Simulation summary

monoclinic KOH·H2O in Cm, #8 | r2SCAN+rVV10 | polar well depth: 84.6 meV per atom | energy barrier for polarization reversal: 84.6 meV per atom
rhombohedral LuScH2Cl2 in R3m, #160 | r2SCAN+rVV10 | net magnetic moment μ: 0.00 μB/atom
CaTi3Bi4 in Fmmm | anisotropic Eliashberg theory in r2SCAN | anisotropic Eliashberg Tc (r2SCAN): 0.0 K
tetragonal YbNi2Si2 in I4/mmm, #139 | r2SCAN meta-GGA (remark: the magnetic order is undecided) | largest site-resolved magnetic moment: 0.32 μB | spontaneous magnetization: 0.00 T | abs(P(EF)): 0.0 % | energy advantage of parallel spin alignment over the best alternative arrangement: -1 meV per magnetic atom
monoclinic Zr2TiBr6 in Cm, #8 | rev-vdW-DF2 | net magnetic moment μ: 0.00 μB/atom
orthorhombic BaB2Se4 in Cccm, #66 | r2SCAN+rVV10 | crystallographic density Dx: 4.63 g cm⁻³ | signed distance to the hull of all other phases (positive above): 17 meV per atom | E_coh per atom: 4.51 eV per atom
orthorhombic Rb5LaO4 in Pmmn, #59 | DD-r2SCANH with spin-orbit coupling | calculated band gap: 4.31 eV
monoclinic LiBi2O5 in C2/c, #15 | r2SCAN meta-GGA | formation energy per atom: -1.17 eV per atom
monoclinic calcium diantimonide in P21/m, #11 | r2SCAN+rVV10 | V/N: 28.7 Å^3/atom
hexagonal NaSr2Cu2I2 in P-6m2, #187 | DFT (PBEsol) | resistivity ρ at 300 K: 28.5 uOhm cm
cubic La3TlN in Pm-3m, #221 | r2SCAN+rVV10 | V/N: 26.7 Å^3/atom
trigonal LiMgCo2P2 in P-3m1, #164 | DFT (PBE) | formation energy per atom: -0.54 eV per atom
tetragonal disodium cyanamide in I4/mmm, #139 | a learned potential, harmonic, on a structure that the potential relaxed and DFT didn't | minimum optical mode frequency at Γ from a machine-learning force field (MLFF, imaginary modes negative): 138 1/cm | ML-potential frequency of the top Gamma-point phonon excluding the LO shift: 1971 1/cm | lowest cell-doubling zone-boundary phonon frequency (MLIP, imaginary modes shown as negative): 26 1/cm | wavenumber of the largest imaginary mode from a machine-learned force field (written as negative, 0 if absent): 0 1/cm | maximum phonon frequency (machine-learning potential): 2156 1/cm | mean phonon frequency ⟨ω⟩ (MLIP): 458 1/cm
Y3Zn4Te in R-3m | r2SCAN meta-GGA | crystallographic density Dx: 6.09 g cm⁻³ | signed distance to the hull of all other phases (positive above): -4 meV per atom | E_coh per atom: 3.30 eV per atom | density of states at the Fermi energy: 0.50 per eV per atom
PdTe in R-3m | r2SCAN+rVV10 | V/N: 22.6 Å^3/atom; vs measured: PdTe (P63/mmc): volume 21.17 Å³/atom (diffraction)
ThNbN3 in Pm-3m | r2SCAN meta-GGA | net magnetic moment μ: 0.00 μB/atom
cubic NiGaSi in F-43m, #216, wavelength: 532, thickness: 10 | PBE, from the optical spectrum | ωp,intra: 7.41 eV
L12 scandium trialuminide | r2SCAN meta-GGA | phonon-limited resistivity at 300 K along the most conductive direction (r2SCAN): 6.29 uOhm cm | ρ_max/ρ_min over crystal directions in r2SCAN: 1 | Ziman resistivity ρe-ph at T = 77 K (r²SCAN): 0.45 uOhm cm | phonon-limited temperature coefficient of resistivity α (r2SCAN, 300 K): 0.412 % per K | Drude mean free time of electrons at 300 K from the r2SCAN functional: 22.1 fs | intraband plasma energy at the r2SCAN level: 5.93 eV
tetragonal AgAlSnSe4 in I-4, #82 | r2SCAN meta-GGA | net magnetic moment μ: 0.00 μB/atom
trigonal SrAlGeH in P3m1, #156, temperature: 300 | self-consistent phonons (a learned potential corrected by r2SCAN, on DFT's structure as the potential relaxed it when warm) | lowest static phonon frequency in the supercell at 300 K (SCPH, r2SCAN-corrected potential): 47 1/cm | static ω of the softest cell-doubling phonon (T = 300 K, SCPH, r²SCAN-corrected ML potential): 79 1/cm | static frequency of the lowest-lying zone-centre optic mode at 300 K by SCPH with an interatomic potential corrected to the r2SCAN level: 117 1/cm | lowest optical phonon frequency at q = 0 in the static limit, if the mode is polar, at 300 K from SCPH with a machine-learned potential corrected to r2SCAN: 117 1/cm | σ^A (300 K, SCPH, r²SCAN-corrected ML potential): 0.30 | vibrational free energy at 300 K from SCPH with an r2SCAN-corrected potential: 31.5 meV per atom
Ca3HgGe in P4/nmm | r2SCAN meta-GGA | V/N: 29.1 Å^3/atom
tetragonal Re3BeAlSi4 in I4mm, #107 | HSE06 hybrid DFT | net magnetic moment μ: 0.00 μB/atom
hexagonal NaGeN in P63mc, #186 | a calculation of effective masses (r2SCAN on HSE06's structure, without spin-orbit coupling) | minimum eigenvalue of the hole effective-mass tensor: 0.54 mₑ | largest principal effective mass of holes: 2.96 mₑ | energy separation between the highest and second-highest valence bands at the VBM k-point: 0.99 eV | minimum energy separation to the next conduction band for states near the CBM: 1.49 eV | minimum splitting between the top two valence bands near the VBM: 0.54 eV
monoclinic NaAgBi2S4 in C2/m, #12 | PBEsol, Reuss's bound at 300 K | BR (300 K, PBEsol): 49.8 GPa
rhombohedral Rb3Au3P2 in R-3m, #166, temperature: 600, doping: 19 | DFT (PBEsol) | m*_cond (10¹⁹ electrons/cm³, 600 K): 0.46 mₑ | Fermi surface complexity factor at an electron concentration of 10¹⁹ cm⁻³ and 600 K: 5.1 | best-axis power factor S²σ at optimal electron doping at 600 K for a relaxation time of 10 fs: 44.7 μW/(cm K²) | m*_cond (10¹⁹ holes/cm³, 600 K): 0.96 mₑ | complexity factor at 600 K under 10¹⁹ cm⁻³ hole doping: 3.1 | best-axis power factor S²σ at optimal hole doping at 600 K for a relaxation time of 10 fs: 32.9 μW/(cm K²)
KTeSe in P41212 | HSE06 hybrid DFT | calculated minimum direct band gap: 2.23 eV
cubic LuPt2 in Fd-3m, #227 | r2SCAN meta-GGA | V/N: 18.1 Å^3/atom
trigonal potassium sulfite in P-3m1, #164 | HSE06 hybrid DFT | calculated band gap: 6.40 eV
monoclinic LuZr3S6 in C2/m, #12, wavelength: 633, thickness: 200 | PBEsol, for the best-conducting or the mean polarisation (remark: above a zero of ε1 at 1.69 eV that is too damped to count) | lowest plasmon energy ħω_p (highest-conductivity or averaged polarization): 19.42 eV
tetragonal Cu4TiTe4 in I-42m, #121, temperature: 300 | r2SCAN meta-GGA | r2SCAN Boltzmann-transport lattice thermal conductivity κl along the best-conducting direction at 300 K: 3.95 W/(m K) | mean κ_lat at 300 K with no phonon–isotope scattering (r2SCAN phonon BTE): 3.77 W/(m K) | four-phonon (4ph) share of scattering among the phonons responsible for heat transport at 300 K from the Peierls–Boltzmann equation in r2SCAN: 10 % | κ-weighted median phonon MFP (r2SCAN, BTE, 300 K): 83.1 nm | BTE-calculated LTC along the a axis at 300 K using r2SCAN: 3.95 W/(m K) | lattice thermal conductivity along the b axis at 300 K (BTE, r2SCAN): 3.95 W/(m K)
orthorhombic thallium lead iodide in Cmcm, #63 | r2SCAN+rVV10 | static dielectric constant κ: 20.6; vs measured: static permittivity 35 (CaIrO3 type, single crystal)
ThCoAsN in P4/nmm | r2SCAN meta-GGA (remark: the magnetic order is undecided) | largest site-resolved magnetic moment: 0.68 μB | spontaneous magnetization: 0.11 T | abs(P(EF)): 33 % | energy advantage of parallel spin alignment over the best alternative arrangement: 0.0 meV per magnetic atom